Simulation summary

Hf2AlSi2 [#71], ε_biax = -1.6% in the (010) plane
functional: r²SCAN
a: 3.784 Å
lattice parameter b: 5.652 Å
lattice parameter c: 7.631 Å
ρ_calc: 8.956 g/cm3
mean NN distance: 2.550 Å
smallest first-neighbour distance of hafnium: 2.746 Å

L12 ZrPt3 [#221]
functional: r²SCAN
a: 4.022 Å
ρ_calc: 17.26 g/cm3
mean NN distance: 2.844 Å
experimental value: a = 3.99 Å (diffraction)

YMn2Si2 [#69]
functional: r²SCAN
a: 5.490 Å
lattice parameter b: 5.491 Å
lattice parameter c: 10.49 Å
ρ_calc: 5.356 g/cm3
mean NN distance: 2.510 Å
mean separation ⟨d⟩ between silicon and its 5 closest neighbors: 2.403 Å
experimental value: YMn2Si2 (ThCr2Si2 type, I4/mmm): density 5.18 g/cm³ (powder, 293 K, from lattice constants, neutron diffraction)

MgAl2Se4 [#121], ε_biax = +3% in the (001) plane
functional: r²SCAN
a: 5.626 Å
lattice parameter c: 11.52 Å
ρ_calc: 3.590 g/cm3
mean NN distance: 2.454 Å
smallest first-neighbour distance of magnesium: 2.575 Å
longest center-to-vertex distance in the Mg coordination polyhedron: 2.575 Å

Fe2AuC [#12]
functional: r²SCAN
a: 4.967 Å
lattice parameter b: 2.867 Å
lattice parameter c: 6.656 Å
ρ_calc: 11.60 g/cm3
mean NN distance: 2.143 Å
mean separation ⟨d⟩ between iron and its 3 closest neighbors: 1.932 Å

PbZnS2 [#31]
functional: r2SCAN+rVV10
a: 3.922 Å
lattice parameter b: 11.49 Å
lattice parameter c: 4.482 Å
ρ_calc: 5.535 g/cm3
mean NN distance: 2.473 Å
smallest first-neighbour distance of sulfur: 2.262 Å

In2GaAl2P5 [#119]
functional: r²SCAN
a: 3.982 Å
lattice parameter c: 28.30 Å
ρ_calc: 3.761 g/cm3
mean NN distance: 2.414 Å

Ga2Al3P3Sb2 [#160]
functional: r²SCAN
a: 4.058 Å
lattice parameter c: 49.91 Å
ρ_calc: 3.898 g/cm3
mean NN distance: 2.437 Å

Cd3HgTe4 [R3m], at 2 GPa
functional: HSE
a: 4.573 Å
lattice parameter c: 44.76 Å
ρ_calc: 6.441 g/cm3
mean NN distance: 2.799 Å
smallest first-neighbour distance of cadmium: 2.797 Å
longest center-to-vertex distance in the Cd coordination polyhedron: 2.803 Å

TiPtTe4 [#164]
functional: r2SCAN+rVV10
a: 3.935 Å
lattice parameter c: 11.95 Å
ρ_calc: 7.810 g/cm3
mean NN distance: 2.734 Å

Al5NAs3Sb [#8]
functional: r²SCAN
a: 20.42 Å
lattice parameter b: 3.891 Å
lattice parameter c: 5.429 Å
ρ_calc: 3.955 g/cm3
mean NN distance: 2.263 Å
interaxial angle β in the conventional cell: 105.3 deg

InGa2 [#12]
functional: GGA-PBEsol
a: 4.547 Å
lattice parameter b: 4.540 Å
lattice parameter c: 6.324 Å
ρ_calc: 6.911 g/cm3
mean NN distance: 2.914 Å
mean separation ⟨d⟩ between gallium and its 13 closest neighbors: 3.107 Å

B3PAsSb [P3m1], -1.6% uniaxial strain along [0001]
functional: r²SCAN
a: 3.448 Å
lattice parameter c: 8.324 Å
ρ_calc: 5.038 g/cm3
mean NN distance: 2.033 Å
smallest first-neighbour distance of antimony: 2.164 Å
longest center-to-vertex distance in the Sb coordination polyhedron: 2.252 Å

BaCaMgAu2 [I-4m2]
functional: r²SCAN
a: 4.630 Å
lattice parameter c: 13.09 Å
ρ_calc: 7.051 g/cm3
mean NN distance: 3.052 Å

LaY3Ag2 [P4/mmm]
functional: r²SCAN
a: 3.625 Å
lattice parameter c: 12.69 Å
ρ_calc: 6.185 g/cm3
mean NN distance: 3.205 Å

rhombohedral potassium niobate, ε_biax = -2% in the (0001) plane
functional: r²SCAN
a: 5.567 Å
lattice parameter c: 7.070 Å
ρ_calc: 4.726 g/cm3
mean NN distance: 2.067 Å
smallest first-neighbour distance of oxygen: 1.893 Å
longest center-to-vertex distance in the O coordination polyhedron: 2.104 Å
experimental value: unstrained KNbO3 (Amm2): density 4.64 g/cm³ (298 K)

Sc2NiZn [#123]
functional: GGA-PBEsol
a: 3.187 Å
lattice parameter c: 6.533 Å
ρ_calc: 5.353 g/cm3
mean NN distance: 2.751 Å
mean separation ⟨d⟩ between nickel and its 8 closest neighbors: 2.716 Å

Sr2Au2PSb [#38]
functional: r²SCAN
a: 8.631 Å
lattice parameter b: 4.557 Å
lattice parameter c: 7.889 Å
ρ_calc: 7.727 g/cm3
mean NN distance: 2.855 Å
mean separation ⟨d⟩ between gold and its 3 closest neighbors: 2.630 Å

ZrCoNiZn [F-43m]
functional: r²SCAN
a: 6.018 Å
ρ_calc: 8.359 g/cm3
mean NN distance: 2.606 Å
smallest first-neighbour distance of zinc: 2.606 Å
longest center-to-vertex distance in the Zn coordination polyhedron: 2.606 Å

CaB2O4 [Cccm]
functional: r²SCAN
a: 4.041 Å
lattice parameter b: 8.139 Å
lattice parameter c: 8.173 Å
ρ_calc: 3.106 g/cm3
mean NN distance: 1.611 Å
experimental value: CaB2O4 (II, Pccn): density 2.885 g/cm³ (high-pressure form made at 12-15 kbar)

CuAgGe2N2O2 [#6]
functional: r²SCAN
a: 5.246 Å
lattice parameter b: 3.065 Å
lattice parameter c: 6.959 Å
ρ_calc: 5.605 g/cm3
mean NN distance: 1.838 Å
interaxial angle β in the conventional cell: 94.17 deg

Mg2Zn3S4Se [#44]
functional: r²SCAN
a: 3.915 Å
lattice parameter b: 3.927 Å
lattice parameter c: 27.86 Å
ρ_calc: 3.505 g/cm3
mean NN distance: 2.380 Å

LaAuSn [P63mc], +1% biaxial strain in the (0001) plane
functional: r²SCAN
a: 4.808 Å
lattice parameter c: 7.944 Å
ρ_calc: 9.492 g/cm3
mean NN distance: 2.960 Å
smallest first-neighbour distance of tin: 2.848 Å
longest center-to-vertex distance in the Sn coordination polyhedron: 2.848 Å
experimental value: unstrained LaAuSn (LiGaGe-type hexagonal, P63mc): a = 4.738, c = 7.863 Å (single crystal, 296 K, single-crystal XRD)

TaW2N3 [#155]
functional: r²SCAN
a: 4.999 Å
lattice parameter c: 8.626 Å
ρ_calc: 15.76 g/cm3
mean NN distance: 2.199 Å

HfZr2C3 [P3m1], -1.6% biaxial strain in the (0001) plane
functional: HSE
a: 3.520 Å
lattice parameter c: 8.892 Å
ρ_calc: 6.909 g/cm3
mean NN distance: 2.173 Å
smallest first-neighbour distance of carbon: 2.168 Å
longest center-to-vertex distance in the C coordination polyhedron: 2.202 Å

Ta2NbRu6Pt3 [#12], at a pressure of 4 GPa
functional: r²SCAN
a: 9.430 Å
lattice parameter b: 5.519 Å
lattice parameter c: 6.716 Å
ρ_calc: 15.65 g/cm3
mean NN distance: 2.730 Å
smallest first-neighbour distance of niobium: 2.732 Å

As4Se3 (tetraarsenic triselenide) [#166], +1.5% uniaxial deformation along [1-100]
functional: r2SCAN+D3(BJ)
a: 3.788 Å
lattice parameter c: 38.90 Å
ρ_calc: 5.580 g/cm3
mean NN distance: 2.611 Å
smallest first-neighbour distance of arsenic: 2.530 Å
longest center-to-vertex distance in the As coordination polyhedron: 2.785 Å

VNi [#11], -0.8% uniaxial deformation along [010]
functional: r²SCAN
a: 2.482 Å
lattice parameter b: 4.115 Å
lattice parameter c: 4.549 Å
ρ_calc: 7.850 g/cm3
mean NN distance: 2.430 Å
smallest first-neighbour distance of vanadium: 2.430 Å

Hg2Zn3S2Te3 [#160]
functional: r²SCAN
a: 4.259 Å
lattice parameter c: 52.46 Å
ρ_calc: 6.312 g/cm3
mean NN distance: 2.531 Å
smallest first-neighbour distance of sulfur: 2.313 Å
longest center-to-vertex distance in the S coordination polyhedron: 2.602 Å

BiInSb2Te6 [#44]
functional: GGA-PBEsol
a: 4.382 Å
lattice parameter b: 6.247 Å
lattice parameter c: 22.77 Å
ρ_calc: 7.101 g/cm3
mean NN distance: 3.082 Å

YGe3 [#63], -1% uniaxial deformation along [010]
functional: r²SCAN
a: 4.032 Å
lattice parameter b: 20.89 Å
lattice parameter c: 3.905 Å
ρ_calc: 6.194 g/cm3
mean NN distance: 2.602 Å
smallest first-neighbour distance of yttrium: 2.963 Å

Nb2V4N3 [C2]
functional: GGA-PBEsol
a: 4.982 Å
lattice parameter b: 8.684 Å
lattice parameter c: 4.674 Å
ρ_calc: 7.094 g/cm3
mean NN distance: 1.997 Å
interaxial angle β in the conventional cell: 92.17 deg